Q: What does PET-MAD-S 1.6+D3(BJ) (machine-learned potential) give for ordered In$_{0.5}$Al$_{0.5}$Sb [P-4m2] (+1.6% biaxial strain parallel to (001))?
A: The strain energy per atom is 3.284 meV atom⁻¹ and the mean in-plane stress (negative in compression) is 1.046 GPa.

Task: estimate the r2SCAN result for Ba3PbSn2O9 [P-3m1].
Answer: unit-cell parameter a 5.914 Å, lattice constant c 7.248 Å, theoretical density 7.569 g/cm3 and mean nearest-neighbour distance 2.245 Å

Q: What does r2SCAN0 give for SeOF$_{2}$ (seleninyl fluoride) [Pca2$_{1}$] (pressure: 2 GPa)?
A: The theoretical bandgap is 6.3 eV.

Task: estimate the GFN1-xTB (tight binding) result for ordered PbSe$_{0.8}$Te$_{0.2}$ [C2/m] (uniaxial strain ε = +1.5% along [001]).
Answer: strain energy per atom 0.979 meV atom⁻¹ and uniaxial stress σ (positive in tension) 0.793 GPa

Task: estimate the r2SCAN result for Sn4Ge3Si3 [Imm2].
Answer: mean atomic volume 27 Å^3/atom

Q: What does r2SCAN+rVV10 give for IrMo$_{3}$Ti$_{4}$ [Pmmm]?
A: The mean atomic volume is 15 Å^3/atom.

Q: What does r2SCAN give for Ba2Ga3Si [P6/mmm] (-3% biaxial strain in the (11-20) plane, other dimensions held)?
A: The mean nearest-neighbour distance is 2.781 Å, the min. Ba–1NN distance is 3.464 Å and the maximum first-shell Ba–neighbour separation r$_{max}$ is 3.534 Å.

Task: estimate the HSE06 result for SnPb2Si5 [Cm].
Answer: alloy formation enthalpy from the Cm parent compounds Sn$_{3}$Si$_{5}$ and Pb$_{3}$Si$_{5}$ 0.366 meV atom⁻¹

Task: estimate the PBEsol result for Cu$_{3}$Rh [I4/mmm] (remark: doubtful).
Answer: directionally averaged bare plasma frequency 2.647 eV, ab-plane unscreened plasma frequency 2.895 eV and intraband plasma energy for polarisation parallel to the c axis 2.065 eV

Task: estimate the HSE06 result for In$_{3}$N$_{2}$As [P3m1].
Answer: D(E) averaged from about 0.2 eV below to about 0.2 eV above E$_{F}$ 0.089 states/eV per atom

Q: What does HSE12s give for Nb$_{2}$B [R-3m] (with the lattice vectors of Zr$_{2}$B)?
A: The theoretical bandgap is 0.0 eV.

Q: What does r2SCAN give for GaIn$_{6}$PAs$_{6}$ [R3m]?
A: The unit-cell parameter a is 4.256 Å, the lattice constant c is 73.14 Å, the theoretical density is 5.381 g/cm3 and the mean nearest-neighbour distance is 2.589 Å.

Task: estimate the HSE06 result for AgCuIn2Se4 [I-4] (+4.5% shear strain between [001] and [100]).
Answer: theoretical minimum vertical band gap 0.787 eV, strain energy per atom 4.541 meV atom⁻¹ and tangential stress 1.220 GPa
As measured, AgCuIn2Se4 (alloy, I-42d) has a band gap of 1.09 eV (film, 300 K, optical transmission).

Task: estimate the rVV10 result for BiCdSbF$_{8}$ [Cm].
Answer: theoretical bandgap 3.9 eV

Task: estimate the r2SCAN result for Ga$_{4}$In$_{2}$P$_{3}$Sb$_{3}$ [P3m1].
Answer: formation energy from the elements -0.3 eV atom⁻¹

Task: estimate the r2SCAN+D4 result for ordered Mg$_{0.2}$Cd$_{0.8}$Se$_{0.2}$S$_{0.8}$ [I-4] (remark: doubtful: it includes the strain energy of another functional's geometry).
Answer: alloy formation enthalpy from the I-4 parent compounds MgCd$_{4}$S$_{5}$ and MgCd$_{4}$Se$_{5}$ -2.485 meV atom⁻¹

Task: estimate the r2SCAN0 result for LaTeF [P-6m2].
Answer: theoretical minimum vertical band gap 2.315 eV

Q: What does r2SCAN give for NiPtMo$_{2}$ [Pmm2]?
A: The theoretical density is 13.09 g/cm3, the mean nearest-neighbour distance is 2.674 Å, the unit-cell parameter a is 2.684 Å, the lattice constant b is 4.357 Å, the lattice constant c is 4.834 Å and the mean bond length between the Ni site and its 12 nearest neighbours is 2.707 Å.

Q: What does PBEsol give for Rb$_{2}$PN$_{5}$ [Fmmm]?
A: The isotropic aggregate V$_{S}$ is 1.790 km/s and the θ$_{D}$^el is 220.6 K.

Q: What does LDA give for VHf$_{2}$CN$_{2}$ [Cm] (with the lattice vectors of Nb$_{2}$VCN$_{2}$)?
A: The D(E) averaged from about 0.2 eV below to about 0.2 eV above E$_{F}$ is 0.667 states/eV per atom.

Task: estimate the SevenNet-l3i5 (machine-learned potential) result for In3AlAs2Sb2 [Cmm2].
Answer: bulk modulus B 45 GPa

Q: What does LDA give for AgNi$_{2}$Sb [Fm-3m] (with the lattice vectors of Ni$_{2}$CuSb)?
A: The D(E) averaged from about 0.2 eV below to about 0.2 eV above E$_{F}$ is 0.427 states/eV per atom, the mean Fermi speed is 7.348 10⁵ m/s and the largest single-site spin moment (m$_{max}$) is 0.000 Bohr magnetons.

Q: What does PBEsol give for ZnLiRbTe$_{2}$ [P3m1] (remark: doubtful)?
A: The total (electronic + ionic) dielectric constant is 10.

Q: What does HSE12 give for Co (cobalt) [Pm-3n]?
A: The net magnetization is 2.0 μ_B/atom.
Measurements on Co (phase not stated) find a saturation moment per atom of 1.72 μB (saturation moment).

Task: estimate the r2SCAN+D4 result for Na$_{2}$KH$_{3}$F$_{6}$ [C2/m].
Answer: frequency of the highest optical mode at Γ in the computed cell 1451 1/cm and alloy formation enthalpy from the R-3m parent compounds KHF$_{2}$ and NaHF$_{2}$ 5.641 meV atom⁻¹

Q: What does PBEsol give for α-boron (uniaxial strain ε = +0.75% along [11-20])?
A: The minimum optical phonon frequency ω$_{min}$ at the Γ point (imaginary modes negative) is 488.7 1/cm, the average ε$_{∞}$ is 9.506 and the directionally averaged long-wavelength refractive index is 3.083.
Experiment gives unstrained B (beta-rhombohedral, R-3m) an electronic permittivity of 8.4 (polycrystal, short-wavelength side of the 21 um absorption band). Experiment gives unstrained B (phase not stated) a refractive index of 3.2 (at 1000 nm).

Q: What does r2SCAN give for Zr$_{3}$N$_{4}$ (zirconium(IV) nitride) [C2/m]?
A: The theoretical density is 5.748 g/cm3, the mean nearest-neighbour distance is 2.172 Å, the lattice constant b is 3.244 Å, the lattice constant c is 5.704 Å, the lattice angle β of the conventional cell is 105.9 deg and the mean bond length between the Zr site and its 6 nearest neighbours is 2.234 Å.
When Zr3N4 (phase not stated) is measured, the density is 5.9 g/cm³.

Q: What does r2SCAN give for Al$_{4}$N$_{3}$P [P3m1] (pressure: 12 GPa)?
A: The minimum optical phonon frequency ω$_{min}$ at the Γ point (imaginary modes negative) is 102.5 1/cm.

Task: estimate the PBEsol result for CuGeBi [F-43m].
Answer: formation energy from the elements 0.2 eV atom⁻¹

Q: What does r2SCAN give for Sr2SiO4 [I4/mmm]?
A: The total (electronic + ionic) dielectric constant is 17.

Task: estimate the TPSS result for CaMgIn2 [Fm-3m].
Answer: mean atomic volume 25 Å^3/atom

Q: What does PBEsol give for SrNiAuAg [R3m]?
A: The D(E) averaged from about 0.2 eV below to about 0.2 eV above E$_{F}$ is 0.501 states/eV per atom, the mean Fermi speed is 5.460 10⁵ m/s, the VRH shear modulus G is 23.36 GPa, the Hill-averaged Young's modulus is 61.63 GPa, the elastic modulus C$_{11}$ is 122.3 GPa and the elastic modulus C$_{12}$ is 51.21 GPa.